Within r²SCAN+U, Cd1 F4 Fe1 (I4₁/a) is found to have a volume of 12 Å³ per atom.
Within r²SCAN+U+V, cobalt trifluoride (I4/mcm) (element: Co) is found to have a mean U by linear response in r2SCAN of 6.00 eV and a mean V to the ligands by linear response in r2SCAN of 1.44 eV.
Within DFT-r2SCAN, Tm6PtSi2 (P-62m) is found to have a formation energy of -0.8 eV per atom.
Within r²SCAN+U, Ag1 Ni1 O4 Os1 (P2/m) is found to have a volume of 14 Å³ per atom.
Be1 O3 Si1 (Aem2) was studied in G0W0 from r²SCAN, where its calculated excess of the least direct gap over the band gap by G0W0, before the exciton equals 0.20 eV.
Ag3CuF6 (I4/m) was studied in DFT-r2SCAN, where its gain of a spin spiral over the lowest collinear order equals 0.0 meV per magnetic atom, its twist of the spin spiral equals 0 ° per nm, its angle from collinear of the spiral's nearest spins that turn equals 0.00 ° and its share of a twist's cost that competing couplings take away equals 70 %.
Au1 Pb1 Pr1 (P6₃/mmc) was studied in DFT-r2SCAN (remark: 4f moments left out), where its net magnetic moment equals 0.0 μB per atom.
Hg1 Rb2 Se1 (Fm3̄m) was studied in r²SCAN+rVV10, where its bulk modulus equals 20 GPa.
I1 Sb1 Sr2 (R3̄m) was studied in DFT-HSE06, where its calculated band gap equals 1.8 eV.
When AgTaF6 (P42/mcm) is measured, the volume is 14.98 Å³/atom (diffraction). Within r²SCAN+U, AgTaF6 (R-3) is found to have a volume of 16 Å³ per atom.
Within DFT-PBE, GdGaAl (P63/mmc) is found to have a formation energy of -0.6 eV per atom.
Within DFT-r2SCAN, Co1 Mg4 O5 (I4/m) is found to have a volume of 9 Å³ per atom.
Within DFT-r2SCAN, YZrBi (I4/mmm) is found to have a net magnetic moment of 0.2 μB per atom.
Hf1 S2 Sr1 (P6₃/mmc) was studied in r²SCAN+rVV10, where its shear modulus equals 61 GPa and its Young's modulus equals 151 GPa.
Mn2VMoO6 (P1) was studied in r²SCAN+U, where its volume equals 11 Å³ per atom.
Within DFT-PBE, Ba2 La1 O8 Sc3 (P4/mmm) is found to have a formation energy of -3.3 eV per atom.